Computed values

## A15 PtTi₃, +2% biaxial strain in the (111) plane
DFT (LDA) results
lowest optical phonon at the zone centre (negative if imaginary): 114.2 cm⁻¹

## K₂H₂S in C2/c, no. 15
MACE-MPA-0 (machine-learned potential) results
lowest optical phonon at the zone centre (negative if imaginary): -172.2 cm⁻¹

## PtSSe in R-3m, no. 166
rev-vdW-DF2 results
lowest optical phonon at the zone centre (negative if imaginary): 27.54 cm⁻¹

## K₃F₂Br in Immm, no. 71, +4.5% uniaxial strain along [100], other dimensions held
DFT-PBEsol results
lowest optical phonon at the zone centre (negative if imaginary): 43.62 cm⁻¹
mean electronic relative permittivity: 2.228
long-wavelength refractive index (mean over directions): 1.493

## Co2PdPt5 in I4/mmm, +1.2% uniaxial strain along [001]
DFT-r2SCAN results
lowest optical phonon at the zone centre (negative if imaginary): 61.85 cm⁻¹

## Ir₂LaB₂N in I4/mmm, no. 139
DFT-PBEsol results
lowest optical phonon at the zone centre (negative if imaginary): 105.7 cm⁻¹
resistivity from phonons at 300 K (in the basal plane): 17.20 μΩ cm
resistivity from phonons at 300 K (along c): 16.16 μΩ cm
electron-phonon coupling constant λ: 0.268
electrons' mean free path at 300 K: 14.98 nm

## GaPdMg₄ in I422, no. 97
DFT-PBEsol results
lowest optical phonon at the zone centre (negative if imaginary): 117.0 cm⁻¹

## InZn₂Ti₃ in Cmmm, no. 65
DFT-PBEsol results
lowest optical phonon at the zone centre (negative if imaginary): 122.1 cm⁻¹

## barium peroxide in Cmcm, no. 63, -1.2% uniaxial strain along [010]
GAM results
remark: doubtful: it relaxed to a cell whose proportions differ from the given one's by over 8%
lowest optical phonon at the zone centre (negative if imaginary): 90.75 cm⁻¹
mean electronic relative permittivity: 3.017
long-wavelength refractive index (mean over directions): 1.737
experiment: unstrained BaO2 (I4/mmm): refractive index = 1.775 (at 589 nm, middle principal value)

## BiIn₂SbS₂ in Cm, no. 8
r²SCAN+D3(BJ) results
lowest optical phonon at the zone centre (negative if imaginary): 43.82 cm⁻¹

## manganese dioxide in Pnnm, no. 58, at 4.5 GPa
DFT (LDA) results
lowest optical phonon at the zone centre (negative if imaginary): 200.9 cm⁻¹

## zinc-blende CdTe in F-43m, +3% uniaxial strain along [001]
DFT-PBEsol results
lowest optical phonon at the zone centre (negative if imaginary): 138.9 cm⁻¹
mean lattice thermal conductivity at 300 K: 6.683 W/(m K)
lattice thermal conductivity across the c axis at 300 K: 6.538 W/(m K)
lattice thermal conductivity along the c axis at 300 K: 6.972 W/(m K)
mean lattice thermal conductivity at 300 K with a single isotope of each element: 6.843 W/(m K)
experiment: unstrained CdTe (F-43m): thermal conductivity = 6.28 W/(m K), thermal conductivity = 5.222 W/(m K) (295 K, photopyroelectric diffusivity and effusivity), thermal conductivity = 0.06 W/(cm K) (300 K)

## SnCdS₂ in C2/m, no. 12, -1.2% biaxial strain in the (001) plane
CHGNet 0.3.0 (machine-learned potential) results
lowest optical phonon at the zone centre (negative if imaginary): -125.3 cm⁻¹

## SnPb3S3Se in R3m
DFT (LDA) results
lowest optical phonon at the zone centre (negative if imaginary): 26.96 cm⁻¹

## AlIn₃As₂Sb₂ in P3m1, no. 156, +2% uniaxial strain along [0001], other dimensions held
GAM results
lowest optical phonon at the zone centre (negative if imaginary): 33.19 cm⁻¹

## NiK₂Sr₂O₂S₂ in I4/mmm, no. 139
DFT-PBEsol results
lowest optical phonon at the zone centre (negative if imaginary): 69.67 cm⁻¹

## Li2TiCl6 in R-3, on the lattice of Li2HfCl6
SevenNet-l3i5+D3(BJ) (machine-learned potential) results
lowest optical phonon at the zone centre (negative if imaginary): 88.02 cm⁻¹

## Bi2O2Se in I4/mmm, +3% biaxial strain in the (100) plane, other dimensions held
PET-OMat-S (machine-learned potential) results
lowest optical phonon at the zone centre (negative if imaginary): -56.18 cm⁻¹

## Mo₂HgMgN₄ in P-3m1, no. 164
PET-OMat-S (machine-learned potential) results
lowest optical phonon at the zone centre (negative if imaginary): -26.36 cm⁻¹

## CuWTi in I4mm, no. 107
optB88-vdW results
lowest optical phonon at the zone centre (negative if imaginary): 156.9 cm⁻¹

## L12 SnNi₃
DFT (LDA) results
lowest optical phonon at the zone centre (negative if imaginary): 148.4 cm⁻¹

## Cu2GaBTe4 in I-4, +1% uniaxial strain along [100]
DFT-PBEsol results
lowest optical phonon at the zone centre (negative if imaginary): 58.81 cm⁻¹

## zinc tin phosphide in P-4m2, no. 115
DFT-PBEsol results
lowest optical phonon at the zone centre (negative if imaginary): 79.45 cm⁻¹
mean lattice thermal conductivity at 300 K: 47.32 W/(m K)
lattice thermal conductivity across the c axis at 300 K: 48.93 W/(m K)
lattice thermal conductivity along the c axis at 300 K: 44.09 W/(m K)
mean lattice thermal conductivity at 300 K with a single isotope of each element: 56.51 W/(m K)
experiment: ZnSnP2 (I-42d): thermal conductivity = 4.2 W/(m K) (polycrystal, 300 K, flash thermal diffusivity)

## half-Heusler TiIrSb in F-43m, at 2 GPa
DFT-PBEsol results
lowest optical phonon at the zone centre (negative if imaginary): 198.3 cm⁻¹